compound & space group & expt. & functional & result \\
\hline
NiO$_{3}$V & Pnma, no. 62 & - & r²SCAN+rVV10 & density 5.33 g/cm³; cohesive energy 5.77 eV atom⁻¹ \\
CoPTa & P$\bar{6}$2m, no. 189 & - & r²SCAN & ΔH$_{f}$ -0.72 eV atom⁻¹ \\
Ba$_{2}$CuO$_{6}$Re & Imm2, no. 44 & - & r²SCAN & magnetization M 0.00 Bohr magnetons per atom \\
BHfIr & Pnma, no. 62 & - & r²SCAN & volume 13.4 Å³ per atom \\
CoLiN & Pmma, no. 51 & - & r²SCAN & volume 10.7 Å³ per atom \\
AgCa$_{2}$LaSe$_{4}$ & I4/mmm, no. 139 & - & r²SCAN & volume 26.6 Å³ per atom \\
LuCuS2 & P3m1 & LuCuS2 (Pnma): volume = 20.06 Å³/atom (diffraction) & r²SCANh & volume 19.5 Å³ per atom \\
BiIMgO$_{2}$ & P4mm, no. 99 & - & r²SCAN+rVV10 & ΔH$_{f}$ -1.76 eV atom⁻¹ \\
AsLi$_{2}$NaO$_{4}$ & I$\bar{4}$2m, no. 121 & - & HSE06 & computed direct gap E$_{g}$^dir 6.39 eV \\
ordered K$_{1.5}$Na$_{0.5}$S & Ibam, no. 72 & - & r²SCAN & volume 30.9 Å³ per atom \\
Lu$_{2}$O$_{4}$Sr & Cmcm, no. 63 & - & r²SCANh & computed E$_{gap}$ 4.41 eV \\
B$_{2}$CdMgO$_{5}$ & Pc, no. 7 & - & r²SCANh & computed E$_{gap}$ 4.33 eV \\